Calculations on GeSc₂SeS₃ (Imm2) with PET-OMAD-S (machine-learned potential) yield a V/N of 20.6 A^3/atom. Calculations on TaTiO₄ (Cmmm) with GGA-PBE yield a V/N of 11.5 A^3/atom. Calculations on GaAlPSb (R3m) with PET-OMat-S (machine-learned potential) yield a V/N of 25.1 A^3/atom. Calculations on PtCuAl₄ (R3̄m) with r²SCAN yield a V/N of 16.5 A^3/atom. With PBE+D3(BJ), we obtain for paraguanajuatite (bismuth selenide) a V/N of 28.2 A^3/atom. When it is measured, the volume is 28.38 Å³/atom (diffraction). With PET-OMat-S (machine-learned potential), we obtain for thiospinel zinc thiochromite a V/N of 18.1 A^3/atom. Experimentally, it has a volume of 17.78 Å³/atom (diffraction). Calculations on ordered Hf₀.₅Zr₀.₅SnO₄ (P1̄) with SevenNet-l3i5 (machine-learned potential) yield a V/N of 12.8 A^3/atom. With MACE-MPA-0 (machine-learned potential), we obtain for BPS₂O₂ (C2) a V/N of 15.5 A^3/atom. Calculations on Cu (Fm-3m) with GGA-PBEsol yield a V/N of 11.5 A^3/atom. In experiments on Cu (Fm-3m), the volume is 11.79 Å³/atom (293 K, diffraction). Calculations on CsK3Ag4Ti2Te8 (Amm2) with r²SCAN yield a V/N of 34.3 A^3/atom. Calculations on ruthenium monosilicide (R3̄m) with PW91 yield a V/N of 12.7 A^3/atom. With MACE-MPA-0 (machine-learned potential), we obtain for OsPtO₄ (Cmmm) a V/N of 11.2 A^3/atom.